Computed values

When Ba2Sr(PO4)2 (space group R3m) is calculated with r2SCAN+rVV10, the enthalpy of formation is -3.21 eV atom⁻¹.
When Ta3B3C (space group Cmcm) is calculated with r2SCAN, the atomic volume is 10.3 Å3/atom.
We ran r2SCAN on TlTaSe3 (space group Pnma) and found that its atomic volume is 26.7 Å3/atom.
When ReAsTe (space group Pmn21) (no spin) is calculated with r2SCAN, the shear modulus G is 106 GPa and the elastic modulus (E) is 254 GPa.
When CuInSe2 (space group P41212) is calculated with a Pourbaix diagram (r2SCAN, with tabulated energies of ions and oxides), the maximum percentage of non-O, non-H atoms lost to dissolution or gas evolution at pH 7 from −0.7 to 0.7 V is 50 %, the PBR based on oxygen-containing solid products at the largest decomposition driving force (pH 7, −0.7 to 0.7 V) is 0.8 and the max. ΔG_pbx (pH 7, −0.7 to 0.7 V) is 0.53 eV atom⁻¹.
We ran r2SCAN on YIrGa (space group P-62m) (non-spin-polarized) and found that its enthalpy of formation is -0.91 eV atom⁻¹.
When (PHICl)(PHI2) (space group P1) is calculated with optB86b-vdW, the atomic volume is 26.1 Å3/atom.
We ran PBE on CaGdMg2 (space group Fm-3m) and found that its shear modulus G is 21 GPa and its elastic modulus (E) is 51 GPa.
We ran PBE on Gd3BO6 (space group Cmc21) and found that its enthalpy of formation is -3.18 eV atom⁻¹.
When NaCaZr2F11 (space group Cm) is calculated with r2SCAN, the calculated E_gap is 7.02 eV.
We ran PBE on Cu2WO4 (space group Fd-3m) and found that its net magnetic moment μ is 0.00 μB per atom.
We ran PBE on DyCo2B2 (space group I4/mmm) and found that its bulk modulus K is 146 GPa.
We ran r2SCAN+U+rVV10 on FeWCl6 (space group Cc) and found that its calculated direct gap E_g^dir is 1.27 eV.
When K4SeBr2 (space group R-3m) is calculated with r2SCAN+rVV10, the atomic volume is 40.7 Å3/atom.
Measurements on ScVO4 (I41/amd) find a density of 3600 kg/m³. We ran r2SCAN+U on ScVO4 (space group Cmcm) and found that its mass per unit volume is 3.40 g/cm3 and its energy relative to competing phases is 12 meV atom⁻¹.
We ran PBE on Ta3B4 (space group Immm) and found that its shear modulus G is 211 GPa and its elastic modulus (E) is 511 GPa.